PET-OMAD-S+D3(BJ) (machine-learned potential) gives Na6AsPS4Se4 in P1 (+0.5% biaxial strain in the (001) plane) an average volume per atom of 21.0 Å^3/atom.

PBE+D3(BJ) predicts that Cd1 Mg1 Te4 Zn2 in Cm, No. 8 has an average volume per atom of 31.3 Å^3/atom.

MACE-MPA-0 (machine-learned potential) gives Al1 In3 N3 Sb1 in R3m, No. 160 an average volume per atom of 18.1 Å^3/atom.

DFT-PBE predicts that α-CuInSe2 (uniaxial strain ε = +3% along [110]) has an average volume per atom of 25.7 Å^3/atom. As measured, unstrained CuInSe2 (I-42d) has a volume of 24.24 Å³/atom (diffraction).

rigid-ion Morse (force field) gives ScAlO3 in R3c (+2% biaxial strain in the (0001) plane) an average volume per atom of 10.3 Å^3/atom. When unstrained ScAlO3 (Pnma) is measured, the volume is 9.30 Å³/atom (293 K, diffraction).

DFT (LDA) predicts that Pd in Fm-3m, No. 225 has an average volume per atom of 14.2 Å^3/atom. When it is measured, the volume is 14.75 Å³/atom (diffraction).

rigid-ion Morse (force field) gives rutile-type SiO2 an average volume per atom of 8.4 Å^3/atom. Experimentally, it has a volume of 7.77 Å³/atom (diffraction).

PET-OMat-S (machine-learned potential) predicts that C14 TiZn2 in P63/mmc (+1.5% biaxial strain in the (0001) plane) has an average volume per atom of 15.5 Å^3/atom. Measurements on unstrained TiZn2 (P63/mmc) find a volume of 15.19 Å³/atom (diffraction).

PBE+D3(BJ) predicts that Mo1 S4 W1 in Pmma, No. 51 (under 1 GPa) has an average volume per atom of 17.1 Å^3/atom.

DFT-PBE gives Ge1 Sn1 Te2 in R-3m, No. 166 an average volume per atom of 29.9 Å^3/atom.

MACE-MPA-0 (machine-learned potential) predicts that Al1 O8 V1 Zn4 in P2/m, No. 10 (uniaxial strain ε = +2.4% along [001]) has an average volume per atom of 10.8 Å^3/atom.

rVV10 gives Ge4 Se1 Sn1 Te4 in Cm, No. 8 (under biaxial strain of -1% in the (100) plane) an average volume per atom of 29.1 Å^3/atom.

SevenNet-0 (machine-learned potential) predicts that Au3In2 in P-3m1 has an average volume per atom of 22.3 Å^3/atom.

PET-OMat-S (machine-learned potential) gives Cu1 Ru1 Ti1 W1 in P4mm, No. 99 an average volume per atom of 14.4 Å^3/atom.

PBE+D3(BJ) predicts that Mo2 Re1 S8 W1 in Pmm2, No. 25 (uniaxial strain ε = -1.5% along [001]) has an average volume per atom of 17.0 Å^3/atom.

PET-OMat-S (machine-learned potential) predicts that As1 Ga2 P1 in Cm, No. 8 (uniaxial strain ε = -1% along [001]) has an average volume per atom of 22.1 Å^3/atom.

PET-OMat-S (machine-learned potential) predicts that O8 Si3 Sn1 in Cmmm, No. 65 (uniaxial strain ε = -1.6% along [001]) has an average volume per atom of 9.1 Å^3/atom.

SevenNet-l3i5 (machine-learned potential) gives Pb4 S3 Sn1 Te2 in I4mm, No. 107 an average volume per atom of 30.3 Å^3/atom.

DFT (LDA) predicts that O1 Se1 Th1 in P4/nmm, No. 129 has an average volume per atom of 18.3 Å^3/atom. In the lab, it shows a volume of 19.10 Å³/atom (diffraction).

r²SCAN+rVV10 gives Cu1 Ge1 O2 in P4mm, No. 99 (under 1 GPa) an average volume per atom of 13.3 Å^3/atom.

PET-OMat-S+D3(BJ) (machine-learned potential) gives Te-I (uniaxial strain ε = -3% along [1-100]) an average volume per atom of 32.5 Å^3/atom. Measurements on unstrained Te (P3121) find a volume of 34.00 Å³/atom (diffraction).

DFT (LDA) gives Al1 Mg1 in P2/m, No. 10 (uniaxial strain ε = +1% along [001]) an average volume per atom of 19.0 Å^3/atom.

PET-MAD-S 1.6 (machine-learned potential) predicts that LaRu4P12 in Im-3 (-1.5% biaxial strain in the (001) plane) has an average volume per atom of 15.2 Å^3/atom.

MEAM (force field) gives D022 VPd3 in I4/mmm, No. 139 an average volume per atom of 14.5 Å^3/atom. Measurements on it find a volume of 14.34 Å³/atom (diffraction).

DFT-PBE gives NbRu in P4/mmm (at 3 GPa) an average volume per atom of 15.9 Å^3/atom. As measured, NbRu (P4/mmm) at ambient pressure has a volume of 15.88 Å³/atom (diffraction).

SCAN predicts that Ba2 O6 Sn1 Ti1 in P4/mmm, No. 123 has an average volume per atom of 13.4 Å^3/atom.

PET-OMAD-S (machine-learned potential) gives La2Ag3Cu3Al4 in Amm2 (-0.8% uniaxial strain along [010]) an average volume per atom of 18.0 Å^3/atom.

GFN1-xTB (tight binding) gives O2 Ti1 in P3121, No. 152 an average volume per atom of 17.0 Å^3/atom. Experimentally, O2 Ti1 (P42/mnm) has a volume of 10.41 Å³/atom (diffraction).

DFT-r2SCAN gives orthorhombic Fe3B in Pnma, No. 62 an average volume per atom of 9.9 Å^3/atom.

MS2 predicts that Br1 I2 In3 in P-6m2, No. 187 has an average volume per atom of 39.1 Å^3/atom.

DFT-PBEsol predicts that wurtzite ZnS in P63mc, No. 186 has an average volume per atom of 19.2 Å^3/atom. Measurements on it find a volume of 19.81 Å³/atom (diffraction).

PET-OMat-S (machine-learned potential) predicts that HfTaSi2 in R-3m (-2% uniaxial strain along [11-20]) has an average volume per atom of 18.0 Å^3/atom.